DFT results

Within DFT (PBEsol), Co4AlGa2Ge (No. 47) is found to have an atomic volume of 11.5 Å³/atom.

Within r2SCAN meta-GGA, K3VO4 (I-42m) (+1% biaxial strain in the (001) plane) is found to have an atomic volume of 20.2 Å³/atom. Measurements on unstrained K3VO4 (I-42m) find a volume of 17.82 Å³/atom (diffraction).

Ag2ZnSiS2Se2 (No. 42) was studied in r2SCAN+SOC, where its atomic volume equals 22.4 Å³/atom.

Al5N2P3 (No. 160) (-2.4% [11-20] uniaxial strain) was studied in DFT (PBEsol), where its atomic volume equals 15.9 Å³/atom.

Within MACE-MPA-0 (machine-learned potential), Ti2Ir3Ga (P4/mmm) is found to have an atomic volume of 14.8 Å³/atom.

CsKAuAs (No. 40) was studied in optB88-vdW, where its atomic volume equals 33.5 Å³/atom.

Within r2SCAN meta-GGA, BaZn3In (I4mm) is found to have an atomic volume of 23.9 Å³/atom.

Within DFT (PBEsol), VAl2 (No. 191) is found to have an atomic volume of 14.4 Å³/atom.

CsRbTeF4Br2 (I-4m2) was studied in HSE12, where its atomic volume equals 30.2 Å³/atom.

chalcopyrite ZnSnN2 (external pressure of 5 GPa) was studied in DFT-LDA, where its atomic volume equals 12.8 Å³/atom.

AgCuBr6 (No. 148) was studied in DFT (PBEsol), where its atomic volume equals 25.8 Å³/atom.

Within r2SCAN meta-GGA, PbCd2Se3 (No. 156) is found to have an atomic volume of 32.1 Å³/atom.